According to DFT (PBEsol), tetragonal Ga2GeS [I-42d, No. 122] has a cell volume per atom of 22.2 Å^3/atom.
According to MS-B86bl, RbNdO2 [R-3m] has a cell volume per atom of 19.2 Å^3/atom. In experiments on it, the volume is 18.70 Å³/atom (diffraction).
At the HSE06 hybrid DFT level, FrCuO2 [Cmcm] shows a cell volume per atom of 23.1 Å^3/atom.
According to MACE-MPA-0 (machine-learned potential), monoclinic As3CuSn2 [Cc, No. 9] has a cell volume per atom of 26.3 Å^3/atom.
At the DFT (PBEsol) level, monoclinic Ni3Ti2 [C2/m, No. 12] shows a cell volume per atom of 12.3 Å^3/atom.
According to r2SCAN meta-GGA, rhombohedral Cr3CuTe8Ti [R3m, No. 160] has a cell volume per atom of 26.5 Å^3/atom.
According to HSE06 hybrid DFT, orthorhombic GaY [Cmcm, No. 63] has a cell volume per atom of 24.1 Å^3/atom. In experiments on it, the volume is 23.79 Å³/atom (diffraction).
At the DFT (PBEsol) level, triclinic ordered Ga1.5Al0.5NAs [P1, No. 1] (remark: doubtful: it relaxed to a cell whose proportions differ from the given one's by over 8%) shows a cell volume per atom of 16.3 Å^3/atom.
According to r2SCAN meta-GGA, K4LiCuAsSb [Cm] has a cell volume per atom of 31.3 Å^3/atom.
At the PET-OMat-S (machine-learned potential) level, tetragonal AgAu8 [I4/mmm, No. 139] shows a cell volume per atom of 17.9 Å^3/atom.
At the DFT (PBEsol) level, cubic CoF6KRb [F-43m, No. 216] (remark: doubtful) shows a cell volume per atom of 15.6 Å^3/atom.
According to SevenNet-0 (machine-learned potential), tetragonal Pt2ScZn [I-4m2, No. 119] has a cell volume per atom of 16.1 Å^3/atom.